Computed values

BeO [P42/mnm] (-0.5% uniaxial strain along [001]) was studied in HSE06+BSE, where its ground-state direct-exciton binding energy equals 0.738 eV and its index of refraction n at a wavelength of 589 nm accounting for electron-hole attraction equals 1.754. Experiment gives unstrained BeO (phase not stated) a refractive index of 1.73 (at 589 nm, single value). Experiment gives unstrained BeO (wurtzite, P63mc) an exciton binding energy of 175 meV, or 0.175 eV.
Within HSE06+BSE, TaNO [I4₁md] (-4.5% biaxial strain in the (001) plane) is found to have a ground-state direct-exciton binding energy of 0.281 eV, a lowest dipole-allowed exciton energy of 3.107 eV and an index of refraction n at a wavelength of 589 nm accounting for electron-hole attraction of 2.761.
LuCoH6 [R-3m] (+2.25% biaxial strain in the (0001) plane) was studied in HSE06+BSE (remark: doubtful), where its ground-state direct-exciton binding energy equals 0.497 eV.
Within G0W0+BSE, zinc blende beryllium sulfide [F4̄3m] is found to have a ground-state direct-exciton binding energy of 0.408 eV, a lowest dipole-allowed exciton energy of 6.951 eV and an index of refraction n at a wavelength of 589 nm accounting for electron-hole attraction of 2.353.
CH3Cl [Cmc21] (at 6 GPa) was studied in HSE06+BSE, where its ground-state direct-exciton binding energy equals 2.035 eV and its index of refraction n at a wavelength of 589 nm accounting for electron-hole attraction equals 1.872.
Within HSE06+BSE, orthorhombic sodium tetrafluoroborate is found to have a ground-state direct-exciton binding energy of 2.344 eV, a lowest dipole-allowed exciton energy of 8.848 eV and an index of refraction n at a wavelength of 589 nm accounting for electron-hole attraction of 1.346. In experiments on it, the refractive index is 1.3068 (at 589 nm, greatest principal value, optical mineralogy).
Within HSE06+BSE, B-tantalum pentoxide [C2/c] (remark: doubtful: the reference from which the result counts may be unsound) is found to have a ground-state direct-exciton binding energy of 0.495 eV.
molybdenum trioxide-II [P2₁/m] (+3% biaxial strain in the (001) plane) was studied in HSE06+BSE, where its ground-state direct-exciton binding energy equals 1.583 eV, its lowest dipole-allowed exciton energy equals 3.716 eV and its index of refraction n at a wavelength of 589 nm accounting for electron-hole attraction equals 2.390. In experiments on unstrained MoO3 (Pnma), the refractive index is 2.3.
Within HSE06+BSE, LiZnAsO₄ [I4̄] is found to have a ground-state direct-exciton binding energy of 0.985 eV, a lowest dipole-allowed exciton energy of 4.574 eV and an index of refraction n at a wavelength of 589 nm accounting for electron-hole attraction of 1.758.
ferroelectric lithium niobate [R3c] (+1% biaxial strain in the (0001) plane) was studied in HSE06+BSE, where its ground-state direct-exciton binding energy equals 0.709 eV, its lowest dipole-allowed exciton energy equals 4.535 eV and its index of refraction n at a wavelength of 589 nm accounting for electron-hole attraction equals 2.361. In the lab, unstrained LiNbO3 (R3c) shows a refractive index of 2.2 (at 1060 nm, 298 K).
Within HSE06+BSE, PNO2F6 [C2/m] (at 2 GPa) is found to have a ground-state direct-exciton binding energy of 3.159 eV, a lowest dipole-allowed exciton energy of 3.858 eV and an index of refraction n at a wavelength of 589 nm accounting for electron-hole attraction of 1.496.
Al2O3 [Cmc21] (+3% biaxial strain in the (001) plane, other dimensions held) was studied in HSE06+BSE, where its ground-state direct-exciton binding energy equals 0.918 eV, its lowest dipole-allowed exciton energy equals 4.721 eV and its index of refraction n at a wavelength of 589 nm accounting for electron-hole attraction equals 1.652. When unstrained Al2O3 (R-3c) is measured, the exciton binding is 0.13 eV (from a model of the critical points, by vacuum ultraviolet spectroscopy). When unstrained Al2O3 (sapphire, R-3c) is measured, the refractive index is 1.76 (birefringent).
CaAl₂ZrO₆ [R3] was studied in HSE06+BSE, where its ground-state direct-exciton binding energy equals 0.865 eV, its lowest dipole-allowed exciton energy equals 5.276 eV and its index of refraction n at a wavelength of 589 nm accounting for electron-hole attraction equals 2.076.
potassium lanthanum fluoride [P4/mmm] (on the lattice of RbLaF4) was studied in HSE06+BSE (remark: doubtful), where its ground-state direct-exciton binding energy equals 2.379 eV, its lowest dipole-allowed exciton energy equals 6.423 eV and its index of refraction n at a wavelength of 589 nm accounting for electron-hole attraction equals 1.566.
Within HSE06+BSE, KAuC₂ [P4₂/mmc] is found to have a ground-state direct-exciton binding energy of 0.757 eV.
K₂GaAlO₄ [I4̄] was studied in HSE06+BSE, where its ground-state direct-exciton binding energy equals 0.735 eV and its index of refraction n at a wavelength of 589 nm accounting for electron-hole attraction equals 1.768.
Within HSE06+BSE, MgLa₂TiO₆ [C2/m] (remark: doubtful) is found to have a ground-state direct-exciton binding energy of 0.760 eV, a lowest dipole-allowed exciton energy of 4.461 eV and an index of refraction n at a wavelength of 589 nm accounting for electron-hole attraction of 2.279.
Within HSE06+BSE, zircon-type BTaO₄ is found to have a ground-state direct-exciton binding energy of 0.527 eV, a lowest dipole-allowed exciton energy of 4.705 eV and an index of refraction n at a wavelength of 589 nm accounting for electron-hole attraction of 2.269.
AlBN2 [Cm] was studied in HSE06+BSE, where its ground-state direct-exciton binding energy equals 0.404 eV, its lowest dipole-allowed exciton energy equals 4.410 eV and its index of refraction n at a wavelength of 589 nm accounting for electron-hole attraction equals 2.327.
TlBiCl6 [P312] was studied in HSE06+BSE, where its ground-state direct-exciton binding energy equals 1.188 eV and its lowest dipole-allowed exciton energy equals 2.751 eV.
Zn₄SeS₃F₄ [P1] was studied in HSE06+BSE, where its ground-state direct-exciton binding energy equals 1.186 eV.
Sr₃VPO₈ [R3m] (at 5 GPa) was studied in HSE06+BSE, where its ground-state direct-exciton binding energy equals 2.010 eV, its lowest dipole-allowed exciton energy equals 4.260 eV and its index of refraction n at a wavelength of 589 nm accounting for electron-hole attraction equals 1.901.
Within HSE06+BSE, KCu₂BiCl₆ [R3̄] is found to have a ground-state direct-exciton binding energy of 0.947 eV and a lowest dipole-allowed exciton energy of 2.513 eV.
RbLi2YCl6 [R-3] (at 2 GPa) was studied in HSE06+BSE, where its ground-state direct-exciton binding energy equals 1.832 eV, its lowest dipole-allowed exciton energy equals 5.216 eV and its index of refraction n at a wavelength of 589 nm accounting for electron-hole attraction equals 1.781.